compound & symmetry & system & functional & result & experimental value \\
\hline
hexagonal InAlO3 & P63/mmc, hexagonal & - & DFT (PBE) & unit cell dimension a 3.286 Å; c-axis lattice parameter 12.03 Å; density ρ 5.603 g/cm3; mean distance to the closest neighbouring atom 1.958 Å & - \\
monoclinic Pt3IrSi4 & Pm, monoclinic & -3% biaxial strain in the (001) plane & DFT (PBE) & unit cell dimension a 5.386 Å; lattice parameter b 3.502 Å; c-axis lattice parameter 6.195 Å; density ρ 12.65 g/cm3; mean distance to the closest neighbouring atom 2.412 Å; shortest bond length from Pt to its first coordination sphere 2.400 Å & - \\
orthorhombic Zr4Cu4HgGe & Cmmm, orthorhombic & - & DFT (PBEsol) & unit cell dimension a 4.144 Å; lattice parameter b 13.11 Å; c-axis lattice parameter 6.153 Å; density ρ 8.867 g/cm3; mean distance to the closest neighbouring atom 2.605 Å; shortest bond length from Zr to its first coordination sphere 2.752 Å & - \\
orthorhombic AlB5As6 & Amm2, orthorhombic & at 0.5 GPa & PBE+D3(BJ) & unit cell dimension a 6.919 Å; lattice parameter b 3.453 Å; c-axis lattice parameter 18.34 Å; density ρ 4.020 g/cm3; mean distance to the closest neighbouring atom 1.980 Å; shortest bond length from As to its first coordination sphere 1.885 Å & - \\
tetragonal NiAg2Cu4 & I4mm, tetragonal & at 12 GPa & DFT (PBEsol) & unit cell dimension a 2.711 Å; c-axis lattice parameter 22.68 Å; density ρ 10.53 g/cm3; mean distance to the closest neighbouring atom 2.454 Å; shortest bond length from Ni to its first coordination sphere 2.380 Å; distance from Ni to its farthest first-shell neighbor 2.381 Å & - \\
orthorhombic Ge2N2O & Cmc21, orthorhombic & - & DFT (PBEsol) & unit cell dimension a 9.375 Å; lattice parameter b 5.795 Å; c-axis lattice parameter 5.143 Å; density ρ 4.500 g/cm3; shortest bond length from N to its first coordination sphere 1.838 Å; distance from N to its farthest first-shell neighbor 1.848 Å & a = 9.312, b = 5.755, c = 5.105 Å (time-of-flight neutron diffraction, on the paper's own axes) \\
rhombohedral In5PAs3Sb & R3m, rhombohedral & - & DFT (PBEsol) & unit cell dimension a 4.335 Å; c-axis lattice parameter 53.19 Å; density ρ 5.477 g/cm3; mean distance to the closest neighbouring atom 2.626 Å & - \\
trigonal MoReSn2S8 & P3m1, trigonal & -2.4% uniaxial strain along [11-20] & PBE+D3(BJ) & unit cell dimension a 3.401 Å; c-axis lattice parameter 23.61 Å; density ρ 5.550 g/cm3; mean distance to the closest neighbouring atom 2.479 Å; shortest bond length from Re to its first coordination sphere 2.406 Å; distance from Re to its farthest first-shell neighbor 2.421 Å & - \\
rhombohedral NaGdSSe & R3m, rhombohedral & +3% biaxial strain in the (0001) plane & DFT (PBEsol) & unit cell dimension a 4.176 Å; c-axis lattice parameter 19.69 Å; density ρ 4.880 g/cm3; mean distance to the closest neighbouring atom 2.863 Å; shortest bond length from Na to its first coordination sphere 2.993 Å; distance from Na to its farthest first-shell neighbor 3.009 Å & - \\
tetragonal Fe9Ga2Al & I4/mmm, tetragonal & - & DFT (PBE) & unit cell dimension a 4.165 Å; c-axis lattice parameter 16.73 Å; density ρ 7.657 g/cm3; mean distance to the closest neighbouring atom 2.505 Å & - \\
SnZnS2 & Pm & -3% biaxial strain in the (010) plane & rev-vdW-DF2 & unit cell dimension a 4.212 Å; lattice parameter b 3.960 Å; c-axis lattice parameter 5.813 Å; density ρ 4.354 g/cm3; mean distance to the closest neighbouring atom 2.373 Å; shortest bond length from S to its first coordination sphere 2.282 Å & - \\
monoclinic Zn4Se2STe & Pm, monoclinic & +0.75% biaxial strain in the (010) plane & DFT (PBEsol) & unit cell dimension a 6.990 Å; lattice parameter b 3.993 Å; c-axis lattice parameter 6.995 Å; density ρ 5.220 g/cm3; mean distance to the closest neighbouring atom 2.417 Å; shortest bond length from S to its first coordination sphere 2.336 Å & - \\
Zr2TiPtSi4 & Pm & - & DFT (r2SCAN) & unit cell dimension a 5.246 Å; lattice parameter b 3.807 Å; c-axis lattice parameter 6.500 Å; density ρ 6.922 g/cm3; mean distance to the closest neighbouring atom 2.536 Å; angle β between the conventional lattice vectors a and c 96.47 ° & - \\
rhombohedral PbFe2ZrO6 & R3, rhombohedral & +2% uniaxial strain along [0001] & DFT (PBE) & unit cell dimension a 5.434 Å; c-axis lattice parameter 14.59 Å; density ρ 6.758 g/cm3; mean distance to the closest neighbouring atom 2.028 Å; shortest bond length from Fe to its first coordination sphere 1.927 Å; distance from Fe to its farthest first-shell neighbor 2.182 Å & - \\
rhombohedral Ga2AlInO6 & R3, rhombohedral & -1% biaxial strain in the (0001) plane & DFT (PBE) & unit cell dimension a 5.092 Å; c-axis lattice parameter 13.75 Å; density ρ 6.087 g/cm3; mean distance to the closest neighbouring atom 1.943 Å; shortest bond length from Ga to its first coordination sphere 1.939 Å; distance from Ga to its farthest first-shell neighbor 2.114 Å & - \\
Nb3WO8 & P2/m & -1% uniaxial strain along [010] & DFT (PBEsol) & unit cell dimension a 4.955 Å; lattice parameter b 2.789 Å; c-axis lattice parameter 9.928 Å; density ρ 7.149 g/cm3; mean distance to the closest neighbouring atom 1.992 Å; shortest bond length from O to its first coordination sphere 1.959 Å & - \\